* molybdenum diphosphide in No. 12: GGA-PBE length of lattice vector a 8.518 Å, unit-cell parameter b 3.167 Å, c-axis length 7.515 Å, volumetric mass density 5.927 g/cc, nearest-neighbor distance averaged over all atoms 2.402 Å, cell angle beta (conventional cell) 119.2 deg [experimental value: c = 7.472 Å (X-ray diffraction, on the paper's own axes)]
* ordered GaP0.8As0.2 in No. 160, [1-100] axis strained uniaxially by -1.6%: GGA-PBEsol avg. transverse strain ε_T 0.377 %
* PdAuAg6 in No. 123, [001] axis strained uniaxially by -2%: r²SCAN avg. transverse strain ε_T 0.906 %
* Ag3Sb in No. 25, (001) in-plane biaxial strain of +1%, no out-of-plane cell relaxation: GGA-PBE computed bandgap energy 0.0 eV [experimental value: unstrained Ag3Sb (phase not stated): band gap = 0 eV (metallic, no gap)]
* TiTa2Al9 in Fmmm, +1% biaxial strain in the (001) plane: GGA-PBEsol volume per atom 16 Å³ per atom
* gallium monosulfide in No. 225: PBE+D3(BJ) (remark: doubtful) structural energy difference relative to the P63/mmc form 206.9 meV atom⁻¹
* ZrCo6Ge4Si2 in No. 187: LDA (VWN) density of states N(E) averaged over approximately E_F ± 0.4 eV 0.706 states/eV per atom
* Ba2S3 in No. 109, [001] axis strained uniaxially by +3%: vdW-DF-cx hole conductivity effective mass (directional harmonic mean) 1.339 m₀, E_strained − E_unstrained 4.511 meV atom⁻¹, uniaxial stress (+ tensile, − compressive) 1.677 GPa